KLaIrO₄ in #107 / vdW-DF-cx / volume 13.8 Å³/atom
Ruddlesden–Popper Li₂SrTa₂O₇ in #139 / MACE-MPA-0 (machine-learned potential) / volume 12.4 Å³/atom [experimental value: volume 11.83 Å³/atom (diffraction)]
SnCdTe₂ in #166, on the lattice of PbCdTe2 / DFT-PBEsol / density of states within about 0.2 eV of the Fermi level 0.265 states/eV per atom / mean Fermi velocity 6.002 10⁵ m/s
CoAgCuPd in P3m1, +2.4% biaxial strain in the (0001) plane / SevenNet-l3i5 (machine-learned potential) / volume 16.0 Å³/atom
MnIr5In2B2 in P4/mbm / DFT-PBE / lattice constant a 9.674 Å / lattice constant c 2.976 Å
pyrochlore In₂Ge₂O₇ / DFT-PBE (remark: doubtful) / hole mass (harmonic mean over directions) 1.862 m_e
SrAl₄ in #139, +3% uniaxial strain along [001], other dimensions held / DFT-PBE / mean distance to the nearest neighbour 2.849 Å / shortest distance from Al to its first shell of neighbours 2.692 Å / longest distance from Al to its first shell of neighbours 2.716 Å
InN in F-43m, -2% biaxial strain in the (001) plane / PBE+D3(BJ) / computed band gap 0.00 eV [experimental value: unstrained InN (zincblende, F-43m): band gap 0.61 eV (direct)]
Pt₄GeSi in #187, at 6 GPa / DFT-PBEsol / volume 14.5 Å³/atom
Sr₂AlNbO₆ in #123, +1.5% uniaxial strain along [100], other dimensions held / rev-vdW-DF2 / computed band gap 0.51 eV
MnFeCoNi₉ in #38 / DFT-PBEsol / volume 10.6 Å³/atom
WMoO₆ in #11, at 12 GPa / DFT-PBE / change in volume -8.008 %
Ga₃PAs₂ in #156 / DFT-PBE / density 4.749 g/cm³ / mean distance to the nearest neighbour 2.433 Å / lattice constant a 4.008 Å / lattice constant c 9.803 Å / mean distance from the Ga site to its 4 nearest neighbours 2.453 Å
KBr in #225, on the lattice of KI / DFT-PBE / computed smallest direct gap 4.000 eV [experimental value: unstrained KBr (Fm-3m): band gap 7.6 eV]
B1 AgCl / GFN1-xTB (tight binding) / electron effective mass 0.74 m_e [experimental value: electron mass 0.43 m_e]
hexagonal close-packed Ni / r2SCAN+rVV10 / magnetic moment 0.68 μB/atom [experimental value: Ni (Fm-3m): saturation moment per atom 0.62 μB (experimental value quoted from the CRC Handbook)]